PBEsol gives AlN (space group P6₃/mmc) (+1.5% uniaxial strain along [11-20], other dimensions held) a reciprocal of the direction-averaged inverse hole effective mass of 0.677 m_e, a strain energy per atom of 3.268 meV atom⁻¹ and an applied uniaxial stress (σ > 0 for tension) of 8.230 GPa. PBE predicts that LaAlO3 (space group I4/mcm) (+2% uniaxial strain along [001]) has a strain energy per atom of 3.180 meV atom⁻¹ and an applied uniaxial stress (σ > 0 for tension) of 4.522 GPa. HSE06@PBE gives Ga7AlP3As5 (space group Cm) (-3% uniaxial strain along [001]) a computed direct band gap of 1.417 eV. In experiments on ScPt3 (Pm-3m), the formation enthalpy is -380 kJ/mol. AM05 gives L12 ScPt3 (space group Pm-3m) (remark: doubtful: it includes the strain energy of another functional's geometry) a formation energy per atom of -1.04 eV/atom. r²SCAN gives Sc₂AlIn₃N₆ (space group P2/m) a volume per atom of 11.6 Å^3/atom. PBE+D2 predicts that Na2CaNI (space group P4/mmm) (+3% uniaxial strain along [100]) has a computed band gap of 0.00 eV. Measurements on HgSO4 (Pmn21) find a band gap of 4.13 eV (298 K, UV-Vis-NIR transmittance). HSE03 gives HgSO₄ (space group Pmn2₁) a computed band gap of 2.98 eV. PBE gives NaPb2S6I (space group Fm-3m) a D(E) averaged from about 0.2 eV below to about 0.2 eV above EF of 0.865 states/eV per atom. MACE-MPA-0 (machine-learned potential) predicts that TaMo₃ (space group Pm3̄n) has a formation energy per atom of 0.07 eV/atom. r²SCAN predicts that LiMg2Pt (space group Fm-3m) has a volume per atom of 16.3 Å^3/atom. Measurements on unstrained SiC (P63mc) find a volume of 10.34 Å³/atom (diffraction). EDIP (force field) predicts that 2H-SiC (space group P6₃mc) (+2.4% uniaxial strain along [1-100]) has a volume per atom of 10.5 Å^3/atom. PBEsol gives GaAlO3 (space group R-3) a unit-cell parameter a of 4.884 Å, a cell parameter along the c axis of 13.25 Å, a mass per unit volume of 5.267 g/cc and a nearest-neighbor distance averaged over all atoms of 1.883 Å. GFN1-xTB (tight binding) gives hcp Cu (+1.6% biaxial strain in the (0001) plane, other dimensions held) a minimum optical phonon frequency ω_min at the Γ point (imaginary modes negative) of 63.74 cm⁻¹. PBEsol predicts that GeGa₂Te₄ (space group I4̄m2) (on the lattice of GeSb2Te4) has a nearest-neighbor distance averaged over all atoms of 2.868 Å and a mean distance d_avg of the 6 nearest atoms from the Ga site of 2.956 Å. rSCAN gives Mg2PtPd (space group Fm-3m) (+1% uniaxial strain along [111]) a D(E) averaged from about 0.2 eV below to about 0.2 eV above EF of 0.346 states/eV per atom, a Fermi-surface average of vF of 8.149 10⁵ m/s, a strain energy per atom of 0.881 meV atom⁻¹ and an applied uniaxial stress (σ > 0 for tension) of 1.801 GPa. RPBE gives CaHgZnO₃ (space group Cm) (at 8 GPa) a volume per atom of 12.8 Å^3/atom. HSE06 predicts that WMoO6 (space group Amm2) has a computed band gap of 2.52 eV. PBEsol predicts that Cd6S5Se (space group Cm) (+3% biaxial strain in the (001) plane) has a volume per atom of 25.9 Å^3/atom. PET-OMat-S (machine-learned potential) predicts that RuCo₂Si₆ (space group I4/mmm) has a G_VRH of 57.75 GPa, an E_VRH of 154.5 GPa, an elastic stiffness c11 of 218.9 GPa, an elastic stiffness c12 of 102.7 GPa, an elastic stiffness c13 of 143.9 GPa and an elastic stiffness c33 of 213.8 GPa. r²SCAN gives MgAl3B8 (space group C2/m) (remark: doubtful) a D(E) averaged from about 0.4 eV below to about 0.4 eV above EF of 0.096 states/eV per atom. PW91 predicts that RhCuAl4 (space group Cmmm) (at 15 GPa) has a D(E) averaged from about 0.2 eV below to about 0.2 eV above EF of 0.378 states/eV per atom. PBE predicts that CrHI (space group P63/mmc) (on the lattice of VHI) has a magnetic moment per atom of 1.33 μB per atom. GW (G0W0@LDA) predicts that SnPBr (space group P3m1) (at 2 GPa) has a computed band gap of 0.94 eV. LDA gives Li2LuCl5 (space group I4/m) (-1.5% uniaxial strain along [110]) a computed band gap of 4.63 eV. revPBE predicts that TaAl (space group R3̄m) has a volume per atom of 17.5 Å^3/atom. When unstrained SrTiO3 (Pm-3m) is measured, the volume is 11.85 Å³/atom (diffraction). PBE predicts that cubic SrTiO₃ (-2.4% biaxial strain in the (110) plane) has a volume per atom of 11.8 Å^3/atom. PBEsol gives ZrWC (space group Ima2) a D(E) averaged from about 0.2 eV below to about 0.2 eV above EF of 0.462 states/eV per atom. Measurements on GeSe (orthorhombic distorted rocksalt, Pnma) find a band gap of 1.1 eV. HSE06@PBE gives rhombohedral GeSe (space group R3m) (remark: doubtful: the step to a band edge, which was taken from another method's bands, may not hold here) a computed band gap of 0.29 eV. PBEsol predicts that ScInN₂ (space group R3̄m) (+1.5% biaxial strain in the (0001) plane, other dimensions held) has a minimum optical phonon frequency ω_min at the Γ point (imaginary modes negative) of 122.6 cm⁻¹. r2SCAN+rVV10 gives Sn₂TiTaO₆ (space group Pmm2) a volume per atom of 12.9 Å^3/atom. SevenNet-0+D3(BJ) (machine-learned potential) gives CdHgTe₂ (space group P4̄m2) (+1% biaxial strain in the (100) plane) (remark: without LO-TO splitting) a top zone-centre optical mode of 144 cm⁻¹. PBE0 gives wurtzite MgS (space group P63mc) a computed direct band gap of 5.154 eV.